First-principles data

formula, space group, system, functional, remark, result, experiment
Sr2HfO4, Pbam, -, r2SCAN, without LO-TO splitting, highest optical phonon frequency at Γ 643 1/cm, -
ordered In0.6Al0.4P0.2Sb0.8, R3m, "(0001) biaxial strain, ε = +2%", GAM, -, mean atomic volume 33.9 A^3/atom, -
AuScS2, R-3m, -, PBEsol, doubtful, m_e* 0.38 mₑ, -
cinnabar (mercury sulfide), P3221, -, r2SCAN+D4, -, mean atomic volume 24.5 A^3/atom, volume = 23.55 Å³/atom (diffraction)
Ca2FeAgO6, R-3, -, PBEsol, -, density of states within about 0.2 eV of the Fermi energy 0.420 states/eV per atom; spin polarization near the Fermi level 6.55 %; maximum site-projected spin moment 2.316 Bohr magnetons, -
YZrCu2In2, P-6m2, -, PET-MAD-S 1.6 (machine-learned potential), -, minimum optical phonon frequency ω_min at the Γ point (imaginary modes negative) 92.01 1/cm, -
Ti5Ta, P-62m, -, r2SCAN, -, unit cell dimension a 5.077 angstrom; cell length c 4.699 angstrom; D_calc 6.653 g/cm3; mean NN distance 2.892 angstrom, -
ordered NbS0.75Se1.25, P3m1, under uniaxial strain of +2.4% in the [1-100] direction, v2-sregTM, -, density of states within about 0.4 eV of the Fermi energy 0.726 states/eV per atom, -
NaBaAgVSe4, I-4, -, r2SCAN, without LO-TO splitting, highest optical phonon frequency at Γ 321 1/cm, -
ZnPt2In, Pmm2, "(010) biaxial strain, ε = +1%", r2SCAN, -, unit cell dimension a 2.931 angstrom; lattice parameter b 4.579 angstrom; cell length c 4.828 angstrom; D_calc 14.62 g/cm3; mean NN distance 2.734 angstrom; smallest first-neighbour distance of indium 2.765 angstrom, -
LiSbF6, Fm-3m, -, r2SCAN, -, total (electronic + ionic) dielectric constant 4.7, -
LaHS2, P21/m, under uniaxial strain of -2% in the [100] direction, PET-MAD-S 1.6 (machine-learned potential), -, "E(ε) − E(0) 1.575 meV per atom; uniaxial stress (+ tensile, − compressive) -1.141 GPa", -
CuV2O6, P-1, +1% uniaxial strain along [001], r2SCAN, -, minimum optical phonon frequency ω_min at the Γ point (imaginary modes negative) 101.0 1/cm, -
Pt2Ga2Al, P-3m1, -, GAM, -, calculated VBM–CBM gap 0.00 eV, -
Ti3Zn2Si, P4/mmm, -, SOGGA, -, density of states within about 0.2 eV of the Fermi energy 0.911 states/eV per atom, -
AuAg, P-6m2, -, HSE06, -, mean atomic volume 22.0 A^3/atom, -
copper germanium telluride (Cu2GeTe3), Imm2, -, r2SCAN+SOC, -, mean atomic volume 26.9 A^3/atom, -
ZrMoZn4, F-43m, "(111) biaxial strain, ε = +0.5%", r2SCAN, -, minimum optical phonon frequency ω_min at the Γ point (imaginary modes negative) 102.0 1/cm, -
WCu, P63/mmc, -, TM, -, formation enthalpy 1.25 eV per atom, -
La3ScS6, P3m1, -, PET-OMAD-S+D3(BJ) (machine-learned potential), -, K_0 65 GPa, -
SiO2, P6322, -, AM05, -, minimum optical phonon frequency ω_min at the Γ point (imaginary modes negative) -48.73 1/cm, -
Sc2TeS, R3m, -, r2SCAN, -, unit cell dimension a 3.808 angstrom; cell length c 20.17 angstrom; D_calc 4.907 g/cm3; mean NN distance 2.675 angstrom; smallest first-neighbour distance of sulfur 2.564 angstrom; distance from sulfur to the furthest atom in its first coordination sphere 2.624 angstrom, -
KLaSrF6, P3, -, PBEsol, without LO-TO splitting, highest optical phonon frequency at Γ 397 1/cm, -
TlInCl2F4, C2/m, -, PET-MAD-S 1.6 (machine-learned potential), -, Hill shear modulus 17.14 GPa; Hill-averaged Young's modulus 43.77 GPa; VRH Poisson's ratio 0.277; isotropic aggregate V_P 3.196 km/s; transverse elastic wave velocity in the polycrystal 1.776 km/s; θ_D^el 225.5 K, -